compound  space group  case  method  remark  result  measured
orthorhombic Al2Ga3AsSb4(100)  Imm2  t_film = 6.4 Å  PBEsol  doubtful: the cell's symmetry or starting geometry may have kept it from a lower structure  surface energy σ 0.64 J/m²  -
tetragonal Ru2VTa(110)  P4/mmm  t_film = 4.1 Å  r2SCAN  -  D(E) averaged from about 0.2 eV below to about 0.2 eV above E_F 1.192 states/eV per atom  -
trigonal Hf2P2S  P-3m1  -  PBE  -  c-axis lattice parameter 7.260 Å  -
Na3ClI2  P-3m1  (11-20) surface, 6.6 Å film  PBE  -  mean nearest-neighbour distance 2.985 Å; distance between the top and bottom atomic planes of the slab 4.754 Å; shortest interatomic distance 2.783 Å  -
orthorhombic SnAg3(100)  -  t_film = 9.6 Å  PBE  doubtful: it includes the strain energy of another functional's geometry  surface energy σ 0.49 J/m²  -
tetragonal Sr2SeS(110)  P4/mmm  t_film = 12.4 Å  HSE06@PBE  -  electron affinity 1.80 eV  -
ε-TiH2(101)  I4/mmm  t_film = 12.6 Å  PBEsol  -  calculated band-gap energy 0.00 eV  bulk TiH2 (Fm-3m): band gap 0 eV (metallic, no gap)
rhombohedral Bi2MnTe4  R-3m  nanosheet, 1 ML  optB88-vdW  -  magnetization M 0.71 μ_B/atom  -
wurtzite MgTe  -  Br_Te, biaxial ε_∥ = -0.5% on (0001), doping level 1/18  PBE+D3  doubtful: it includes the strain energy of another functional's geometry  substitutional energy 0.84 eV  -
KO3Br  R3m  (11-20) surface, 5.9 Å film  WC  doubtful: it includes the strain energy of another functional's geometry  surface energy σ 0.14 J/m²  -
cubic NbYBa2O6(110)  Fm-3m  t_film = 9.0 Å  PBE  -  VBM depth below vacuum 5.30 eV  -
orthorhombic BiSbS2I2  Pmc21  nanosheet, 1 ML  PBEsol+D3(BJ)  -  VBM depth below vacuum 6.01 eV  -
MoTa  -  slab model of the (100) surface, roughly 10 Å in thickness, outermost Ta sites occupied by W  LDA (VWN)  doubtful  largest single-site spin moment (m_max) 0.000 μ_B  -
monoclinic Ge2Bi2Te5  Cm  -  PBEsol  -  unit-cell edge length a 13.55 Å; b lattice parameter 6.097 Å; c-axis lattice parameter 9.565 Å; density 7.077 g/cm³; mean nearest-neighbour distance 2.873 Å; lattice parameter β (conventional cell) 134.5 deg  Ge2Bi2Te5 (trigonal, P-3m1): density 7.244 g/cm³ (from X-ray cell)
SiCO4  Cc  (010) surface, 3.9 Å film  PBE+D3  -  VBM depth below vacuum 8.18 eV  -
monoclinic Mg2STe(010)  Cm  t_film = 6.5 Å  PBE  -  electron affinity 3.15 eV  -
orthorhombic W3TaSe8  Pmm2  neutral W_i, pure-element reservoirs, 24-atom supercell  optB88-vdW  doubtful: it includes the strain energy of another functional's geometry  formation energy 3.47 eV  -
tetragonal MoGeSi  I4mm  -  PBE  -  D(E) averaged from about 0.2 eV below to about 0.2 eV above E_F 0.120 states/eV per atom  -
orthorhombic SnHfSi2O8  Immm  -  LDA  doubtful: it includes the strain energy of another functional's geometry  ΔH_mix relative to SnSiO4 (Cmmm) and HfSiO4 (Cmmm) 9.896 meV atom⁻¹  -
Na3LiAgCl3Br2  Imm2  (100) surface, 7.9 Å film  r2SCAN+rVV10  -  calculated E_g (direct) 3.075 eV  -
α-Si3N4  -  Se_N (site 1 of 4), 1 of 16 replaced  PBE  -  unit-cell edge length a 8.036 Å; c-axis lattice parameter 5.714 Å; average distance from the impurity site to the 3 nearest atoms 2.286 Å; volume change per atom 5.255 %  -
tetragonal InScYN3  I4mm  neutral V_N (next to 1 In, 4 Sc and 1 Y), 30-atom host supercell  PBEsol  doubtful  total spin magnetic moment of the cell 0.095 μ_B; largest single-site spin moment (m_max) 0.009 μ_B  -
orthorhombic Ga2InP2As(100)  Imm2  t_film = 8.1 Å  PBE  -  VBM depth below vacuum 5.13 eV  -
Ga4AlP2As3  R3m  (11-20) surface, 3.9 Å film  LDA  -  electron affinity 3.97 eV  -
monoclinic SnZrSSe3  Cm  nanosheet, 1 ML  PBE+D3(BJ)  -  calculated E_g (direct) 0.996 eV  -
Ni6AlBi  P4/mmm  neutral Al vacancy, 32-atom cell, from the pure elements  PBEsol  -  formation energy 4.03 eV  -
orthorhombic W2C(001)  Pbcn  t_film = 5.2 Å  PBEsol  doubtful  D(E) averaged from about 0.2 eV below to about 0.2 eV above E_F 0.376 states/eV per atom  -
trigonal Zr3Hf3C4N2  P321  -  revTPSS  -  calculated band-gap energy 0.00 eV  -
trigonal PtTaSe4  P-3m1  I_Se (next to 3 Pt), 1 of 16 replaced  r2SCAN  doubtful: it includes the strain energy of another functional's geometry  substitutional energy 1.02 eV  -
trigonal Hg3S2Te  P3m1  Mn_Hg (next to 3 S and 1 Te), 1 of 12 replaced  PBE  doubtful: the moment doesn't fit the electron count, so bands are partly filled on this k-mesh  total spin magnetic moment of the cell 4.889 μ_B; largest single-site spin moment (m_max) 4.064 μ_B  -
monoclinic SnGe3Si2N8  Pm  neutral Cu_i, 28-atom host supercell  PBE  -  maximum atomic displacement in the host lattice 2.143 Å  -
Y2Sc2Si3  P-6m2  neutral Y vacancy (3-fold site), 28-atom cell, from the pure elements  PET-OMAD-S (machine-learned potential)  -  formation energy 3.19 eV  -